When tau-boride Al2Co21B6 is calculated with r²SCAN, the magnetization M is 0.90 μB/atom.
When Bi2MgTiO6 (bismuth magnesium titanate) in R3 is calculated with r2SCAN+rVV10, the magnetization M is 0.00 μB/atom.
We ran HSE06 on MnNa2O3 in C2/m and found that its magnetization M is 0.00 μB/atom.
We ran r2SCAN+rVV10 on Ge5Se4S in R3m and found that its magnetization M is 0.00 μB/atom.
When Fe3VSi2 in P-3m1 is calculated with r²SCAN, the magnetization M is 0.00 μB/atom.
We ran r²SCAN on Ba2P7I in P21/m and found that its magnetization M is 0.00 μB/atom.
We ran r2SCAN+rVV10 on LaO3 in Cmcm and found that its magnetization M is 0.00 μB/atom.
We ran r2SCAN+rVV10 on Y2SiS in R-3m and found that its magnetization M is 0.00 μB/atom.
When half-Heusler BiPdLa is calculated with r2SCANh, the magnetization M is 0.00 μB/atom.
When Ir5Rh in P4/mmm is calculated with r2SCAN+rVV10, the magnetization M is 0.00 μB/atom.
We ran r²SCAN on Cu3SiO4 in I-42m (remark: the magnetic order is undecided) and found that its magnetization M is 0.12 μB/atom.
We ran r2SCAN+rVV10 on Pb3SrS4 in R-3m and found that its magnetization M is 0.00 μB/atom.
When Cu2V2O7 (copper(II) pyrovanadate) in Fdd2 is calculated with HSE06, the magnetization M is 0.00 μB/atom.
We ran r2SCAN+rVV10 on Sc2TeS2 in Immm and found that its magnetization M is 0.00 μB/atom.
When NiFe2B in Pnma is calculated with r²SCAN, the magnetization M is 1.30 μB/atom.
We ran r²SCAN on Cd3Mg2TeS4 in C2 and found that its magnetization M is 0.00 μB/atom.
We ran r2SCAN+U on In3VO6 in Ia-3 and found that its magnetization M is 0.00 μB/atom.
When Mn2SiO3(OH)2·H2O in Pca2_1 is calculated with r2SCAN+U+rVV10, the magnetization M is 0.00 μB/atom.
We ran r²SCAN on CoNdSi3 in I4mm (remark: 4f moments left out) and found that its magnetization M is 0.00 μB/atom.
When Na2CdSiO4 in Pc is calculated with r²SCAN, the magnetization M is 0.00 μB/atom.
When NiAs-type SnPt in P6_3/mmc is calculated with r²SCAN, the magnetization M is 0.00 μB/atom.
When Fe2AlB2 (Cmmm) is measured, the saturation moment per atom is 0.48 μB (2 K, saturation magnetisation). When Fe2AlB2 in Cmmm is calculated with r²SCAN, the magnetization M is 0.60 μB/atom.
As measured, MnFe2Si (Fm-3m) has a saturation moment per atom of 0.525 μB (magnetization). We ran r²SCAN on Heusler MnFe2Si and found that its magnetization M is 0.00 μB/atom.
We ran r²SCAN on NbHf5C6 in C2/m and found that its magnetization M is 0.00 μB/atom.
When Ba3VO6 in Cmc21 is calculated with r2SCAN+U (remark: the magnetic order is undecided), the magnetization M is 0.10 μB/atom.
We ran r²SCAN on hexagonal lithium peroxide in P6_3/mmc and found that its magnetization M is 0.00 μB/atom.
When SnLiSe2 in Cm is calculated with r2SCAN+rVV10, the magnetization M is 0.00 μB/atom.
When SrAg2Ge2 in I4/mmm is calculated with r²SCAN, the magnetization M is 0.00 μB/atom.
We ran r2SCAN+rVV10 on Sn2Bi2Te2S3 in P-3m1 and found that its magnetization M is 0.00 μB/atom.
When PdSe (palladium(II) selenide) in P6_3/mmc is calculated with r²SCAN, the magnetization M is 0.00 μB/atom.
When cubic aluminium phosphide is calculated with HSE06, the magnetization M is 0.00 μB/atom.
When rocksalt scandium antimonide is calculated with r²SCAN, the magnetization M is 0.00 μB/atom.